DFT results

[DFT-PBEsol] Li2BaMg2Si2 (R-3m): a-axis length = 4.532 Å, unit cell dimension c = 25.87 Å, crystal density = 2.772 g/cm3, average nearest-neighbour interatomic distance = 2.791 Å, minimum distance between any two atoms = 2.621 Å [observed: a = 4.578, c = 26.052 Å (293 K, diffraction)]
[HISS] C14 Be2W (P63/mmc), Zr substituting for W, 1 in 12: DOS near EF (about ±0.4 eV) = 0.204 states/eV per atom
[DSH+SOC] Ba2ZrTiO6 (Fm-3m, #225): theoretical largest gap near EF = 4.935 eV, theoretical electronic gap between occupied and empty levels = 4.935 eV [observed: Ba2ZrTiO6 (alloy, Pm-3m): band gap 3.3 eV (diffuse reflectance)]
[DFT-PBEsol] In2PSb (P21/m, #11), (010) surface, 11.0 Å slab: surface formation energy = 0.47 J/m^2
[DFT-HSE06] Pt3In (C2/m, #12), neutral Pt vacancy (V_Pt) (site 1 of 3), 32-atom cell, In-rich growth conditions (remark: doubtful: it includes the strain energy of another functional's geometry): defect formation enthalpy ΔHf = 0.37 eV
[DFT-r2SCAN] ReO3 (P6/mmm, #191), (10-10) surface, 6.2 Å slab: DOS near EF (about ±0.2 eV) = 0.272 states/eV per atom
[PET-MAD-S 1.6 (machine-learned potential)] Y3ScC2Se2 (P3m1, #156), (11-20) surface, 5.5 Å slab: surface formation energy = 1.52 J/m^2
[DFT-r2SCAN] AuRhGeSe4 (Imma, #74): V/N = 21.7 Å³/atom
[r2SCAN+SOC] HfZrTiTe6 (P3m1, #156), substitutional Ta impurity at the Hf site (Ta_Hf), 1 in every 4 substituted: DOS near EF (about ±0.4 eV) = 0.393 states/eV per atom
[HISS] MoRu2Ni2 (I4mm): theoretical energy gap = 0.00 eV
[DFT-r2SCAN] Ir2CuZn (P4mm, #99), (110) surface, 7.7 Å slab: WF = 5.01 eV
[DFT (LDA)] Ni3Cu2Al (P-3m1, #164), (0001) surface, 6.2 Å slab: WF = 5.12 eV
[r2SCAN+SOC] In2GaP2Sb (Cm, #8), substitutional Sn impurity at the In site (Sn_In) (next to 3 P and 1 Sb), 1 in every 12 substituted (remark: doubtful): substitution energy = 1.29 eV
[HISS] Rb2HOBr (P21/m), (010) surface, 11.0 Å film: theoretical energy gap = 5.05 eV
[DFT-HSE06] matlockite-type BaFCl, (100) surface, 6.5 Å slab: theoretical energy gap = 5.67 eV
[DFT-r2SCAN] GeSi3C3Sn (P3m1), neutral Si-on-Ge antisite (site 1 of 2), 48-atom cell, from the pure elements: defect formation enthalpy ΔHf = -0.31 eV